When rock-salt CdTe [Fm-3m] (-2.25% uniaxial strain along [110]) is calculated with DFT (PBEsol), the mean atomic volume is 27 Å³ per atom. Measurements on unstrained CdTe (F-43m) find a volume of 34.01 Å³/atom (diffraction). We ran PET-OMat-S (machine-learned potential) on Sc₅N₃P₂ [R-3m, no. 166] and found that its mean atomic volume is 14 Å³ per atom. When Pt5HgP [P4/mmm] (+2.4% biaxial strain in the (001) plane) is calculated with DFT (PBE), the mean atomic volume is 17 Å³ per atom. We ran PET-OMAD-S (machine-learned potential) on HfGeSi₄N₈ [R3m, no. 160] (-1% equibiaxial strain in (10-10)) and found that its mean atomic volume is 9 Å³ per atom. When InSb (indium antimonide) [Pmmn, no. 59] (uniaxial strain ε = -3% along [010]) is calculated with DFT (PBE), the mean atomic volume is 28 Å³ per atom. As measured, unstrained InSb (F-43m) has a volume of 33.85 Å³/atom (diffraction). We ran PET-OMAD-S (machine-learned potential) on GeSi₃O₈ [Pmmm, no. 47] (at 10 gigapascals) and found that its mean atomic volume is 8 Å³ per atom. When Al₂PAs [P3m1, no. 156] is calculated with GFN1-xTB (tight binding), the mean atomic volume is 21 Å³ per atom. When Sn2GeTe3 [P-3m1] (-1% biaxial strain in the (0001) plane) is calculated with DFT (PBEsol), the mean atomic volume is 29 Å³ per atom. We ran PET-OMat-S (machine-learned potential) on Fe4P [P-43m] and found that its mean atomic volume is 14 Å³ per atom. When SnMo3Se2Te6 [Cm] is calculated with rev-vdW-DF2, the mean atomic volume is 26 Å³ per atom. When CsCl-type PdIn is calculated with DFT (r2SCAN), the mean atomic volume is 18 Å³ per atom. We ran EAM (force field) on ZrTaCu2 [P4mm] (+1% biaxial strain in the (001) plane) and found that its mean atomic volume is 15 Å³ per atom.